Computed values

Task: estimate the HSE result for Ga16In7N24Re [Pm].
Answer: calculated band gap 0.00 eV

Experiment gives KVO3 (Pbcm) a band gap of 3.1 eV (powder, 295 K, diffuse reflectance).
Q: What does HSE give for potassium vanadium trioxide (KVO3) [Cm]?
A: The calculated band gap is 2.45 eV.

In experiments on CuGaTe2 (I-42d), the band gap is 1.23 eV (chalcopyrite).
Task: estimate the r²SCAN result for chalcopyrite copper gallium ditelluride.
Answer: calculated band gap 0.71 eV

Q: What does G0W0 with spin-orbit coupling give for ordered In0.875Al0.125As [F-43m]?
A: The calculated band gap is 0.59 eV.

Task: estimate the r²SCAN result for CsS2Sm [P63/mmc] (remark: 4f levels left out).
Answer: calculated band gap 2.56 eV

Q: What does HSE give for C9GdHf16N36Ta [P3]?
A: The calculated band gap is 3.53 eV.

Q: What does HSE give for Cu3Ga5S6Sb2 [I-43m]?
A: The calculated band gap is 1.77 eV.

Task: estimate the HSE result for Ag2Al2S3Te [C2].
Answer: calculated band gap 2.62 eV